DFT results

Formula & Symmetry & Case & Method & Result & expt. \\
\hline
Ga$_{5}$N$_{3}$As$_{2}$ & R3m, no. 160 & - & DFT (PBEsol) & lattice constant a 3.485 Å; c 43.92 Å; ρ 5.830 g/cm^3; average nearest-neighbor distance ⟨d$_{NN}$⟩ 2.070 Å & - \\
Hf-Ti-W-Cu compound HfTiWCu & Imm2, no. 44 & - & r2SCAN meta-GGA & lattice constant a 4.515 Å; lattice constant b 4.515 Å; c 6.381 Å; ρ 12.10 g/cm^3; average nearest-neighbor distance ⟨d$_{NN}$⟩ 2.764 Å; average distance from W to its 8 nearest neighbors 2.764 Å & - \\
4H-SnS2 & P63mc & - & HSE06+D3 & lattice constant a 3.648 Å; c 12.17 Å; ρ 4.329 g/cm^3; average nearest-neighbor distance ⟨d$_{NN}$⟩ 2.557 Å; d$_{min}$(S–first shell) 2.557 Å; longest center-to-vertex distance in the S coordination polyhedron 2.557 Å & a = 3.65, c = 11.8 Å (berndtite-4H); SnS2 (α): density = 4.5 g/cm³ \\
lanthanum lutetium selenide LaLuSe$_{3}$ & Pnma, no. 62 & - & r2SCAN meta-GGA & lattice constant a 7.677 Å; lattice constant b 10.30 Å; c 6.958 Å; ρ 6.650 g/cm^3; average nearest-neighbor distance ⟨d$_{NN}$⟩ 2.809 Å & - \\
Ta$_{2}$NbCN$_{2}$ & Pm, no. 6 & - & r2SCAN meta-GGA & lattice constant a 5.202 Å; lattice constant b 2.928 Å; c 5.279 Å; ρ 11.73 g/cm^3; average nearest-neighbor distance ⟨d$_{NN}$⟩ 2.089 Å; angle β between the conventional lattice vectors a and c 119.4 deg & - \\
fergusonite LaNbO$_{4}$ & C2/c, no. 15 & - & DFT (PBEsol) & lattice constant a 7.247 Å; lattice constant b 11.42 Å; c 5.156 Å; ρ 6.030 g/cm^3; average nearest-neighbor distance ⟨d$_{NN}$⟩ 1.973 Å; angle β between the conventional lattice vectors a and c 130.2 deg & a = 5.558, b = 11.529, c = 5.201 Å (monoclinic fergusonite, 300 K, I2/a setting, powder XRD, on the paper's own axes), density = 5.906 g/cm³ (monoclinic, powder, X-ray density, XRD unit cell) \\
Ca-Ag-In compound Ca$_{3}$AgIn$_{2}$ & P4/mmm, no. 123 & - & r2SCAN meta-GGA & lattice constant a 3.793 Å; c 11.37 Å; ρ 4.649 g/cm^3; average nearest-neighbor distance ⟨d$_{NN}$⟩ 3.263 Å; average distance from Ag to its 8 nearest neighbors 3.231 Å & - \\
Ca$_{2}$N$_{2}$S & C2/c, no. 15 & +0.8% uniaxial deformation along [010] & r2SCAN meta-GGA & lattice constant a 13.68 Å; lattice constant b 3.955 Å; c 6.722 Å; ρ 2.664 g/cm^3; average nearest-neighbor distance ⟨d$_{NN}$⟩ 1.995 Å; d$_{min}$(Ca–first shell) 2.353 Å & - \\